Benchmark for bct Sn (I4/mmm)

Lattice constant a: expt.: 3.182 Å (diffraction) | calculated: DFT-r2SCAN 3.963 Å; DFT (LDA) 3.491 Å; DFT-PBEsol 3.882 Å; DFT-PBE 3.555 Å
Lattice constant c: expt.: 5.831 Å (diffraction) | calculated: DFT-PBE 4.389 Å; DFT (LDA) 3.394 Å; DFT-PBEsol 3.434 Å; DFT-r2SCAN 3.45 Å
Formation energy: expt.: -0.5 kcal/mol, or -0.0217 eV/atom (formation enthalpy, II) | calculated: DFT-r2SCAN 0.234 eV/atom; r2SCAN+rVV10 0.176 eV/atom
Bulk modulus: expt.: 56.65 GPa (body-centered tetragonal, high-pressure phase, extrapolated to zero pressure, diamond anvil XRD) | calculated: AM05 55.67 GPa; PET-OMat-S (machine-learned potential) 49.31 GPa; DFT-PBEsol 55.47 GPa; DFT-r2SCAN 50.66 GPa; RPBE 34.85 GPa; DFT-PBE 46.23 GPa; SevenNet-l3i5 (machine-learned potential) 44.94 GPa; LDA+SOC 58.03 GPa; revPBE 44.43 GPa; PET-OMAD-S (machine-learned potential) 52.74 GPa; PET-MAD-S 1.6 (machine-learned potential) 42.67 GPa; PBE+D3(BJ) 50.37 GPa; DFT (LDA) 56.58 GPa; PBE+D3 47.48 GPa
Volume: expt.: 29.51 Å³/atom (diffraction) | calculated: r2SCAN+SOC 27.22 Å³/atom; AM05 26.11 Å³/atom; DFT-PBE 27.84 Å³/atom; SCAN 26.85 Å³/atom; DFT-r2SCAN 27.14 Å³/atom; r2SCAN+rVV10 26.65 Å³/atom; MACE-MPA-0 (machine-learned potential) 27.39 Å³/atom; revPBE 28.84 Å³/atom; RPBE 29.62 Å³/atom; WC 26.39 Å³/atom; DFT-PBEsol 26.21 Å³/atom; r2SCAN-L 27.7 Å³/atom; DFT (LDA) 25.71 Å³/atom; SevenNet-0 (machine-learned potential) 27.94 Å³/atom